Computed values

Task: estimate the r²SCAN result for UPd2Cd2 [I4/mmm].
Answer: heat of formation -0.34 eV per atom

Q: What does optB86b-vdW give for HT-Li3InBr6?
A: The heat of formation is -1.27 eV per atom.

Q: What does r²SCAN give for ReRuSiP [Pmc21]?
A: The heat of formation is -0.45 eV per atom.

Task: estimate the PBEsol result for Ca2MgCu3 [P63/mmc].
Answer: heat of formation -0.04 eV per atom

Task: estimate the r²SCAN result for Cu2FeSiSe4 [I-42m].
Answer: heat of formation -0.38 eV per atom

Q: What does r2SCAN+U give for Sr3LaCo3O9 [P-6m2]?
A: The heat of formation is -2.27 eV per atom.

Q: What does r2SCAN+U give for Na2FeTeO6 [C2]?
A: The heat of formation is -1.55 eV per atom.

Q: What does PBE give for Fe2MnSi [P4/mmm]?
A: The heat of formation is -0.25 eV per atom.

Q: What does r2SCAN+rVV10 give for ZrMn5Zn3Sn [Cm]?
A: The heat of formation is -0.10 eV per atom.

Q: What does r²SCAN give for Pb2Bi4Sb2Te11 [R3m]?
A: The heat of formation is -0.28 eV per atom.

Task: estimate the r2SCAN+rVV10 result for Cu3MnSeS3 [R3m].
Answer: heat of formation -0.42 eV per atom

Q: What does r²SCAN give for NiPd [P4/nmm]?
A: The heat of formation is 0.03 eV per atom.

Task: estimate the r²SCAN result for K4MoO4(SO4) [F222].
Answer: heat of formation -2.13 eV per atom

Task: estimate the r²SCAN result for NaGaTe2 [I4/mcm].
Answer: heat of formation -0.72 eV per atom

Q: What does r2SCAN+rVV10 give for Sr2LaInS4 [P4/mmm]?
A: The heat of formation is -1.99 eV per atom.

Task: estimate the PBE result for AgPO3 [I41].
Answer: heat of formation -1.50 eV per atom

Task: estimate the r²SCAN result for Gd2ZrPt5Se [I4/mmm].
Answer: heat of formation -1.35 eV per atom

Q: What does HSE06 give for chalcopyrite LiInSe2 [I-42d]?
A: The heat of formation is -1.01 eV per atom.

Task: estimate the r2SCAN+U result for TlMnF4 [C2/c].
Answer: heat of formation -2.57 eV per atom

Q: What does r²SCAN give for GdScGe [Pnma]?
A: The heat of formation is -0.87 eV per atom.

Task: estimate the PBE result for CrPt3Ge [P4/nmm].
Answer: heat of formation -0.35 eV per atom

Task: estimate the r²SCAN result for CsCdBr3 [P63/mmc].
Answer: heat of formation -1.50 eV per atom
Measurements on it find a formation enthalpy of -743 kJ/mol (powder, 298.1 K, solution calorimetry).

Q: What does PBE give for Fe6SiAs2 [P-62m]?
A: The heat of formation is -0.15 eV per atom.

Task: estimate the r²SCAN result for La3Mn2N5 [Immm].
Answer: heat of formation -1.19 eV per atom

Q: What does PBE give for bismuth orthovanadate (BiVO4) [Cc]?
A: The heat of formation is -1.92 eV per atom.

Task: estimate the r²SCAN result for NaFe3O2N2 [R-3m].
Answer: heat of formation -0.83 eV per atom

Task: estimate the PBEsol result for TiMo2C2 [Pnma].
Answer: heat of formation -0.50 eV per atom

Q: What does HSEsol give for CsNaBiF7 [R3m]?
A: The heat of formation is -2.32 eV per atom.

Task: estimate the r²SCAN result for Np2SnGe2 [P4/mbm].
Answer: heat of formation -0.54 eV per atom

Q: What does PBE0 give for lithium fluoride (LiF)?
A: The heat of formation is -3.07 eV per atom.
When LiF (Fm-3m) is measured, the formation enthalpy is -612 kJ/mol, or -3.17 eV/atom (standard enthalpy).

Q: What does r²SCAN give for Sr2AlSbO6 [Cmcm]?
A: The heat of formation is -2.76 eV per atom.

Q: What does r²SCAN give for LaH2S2I [P21/m]?
A: The heat of formation is -1.22 eV per atom.